Simulation summary

β-silicon nitride [P6_3/m, No. 176] (under biaxial strain of +2% in the (10-10) plane) was studied in SevenNet-0+D3(BJ) (machine-learned potential), where its cell volume per atom equals 10.7 Å³ per atom. When unstrained Si3N4 (P63/m) is measured, the volume is 10.40 Å³/atom (295 K, diffraction).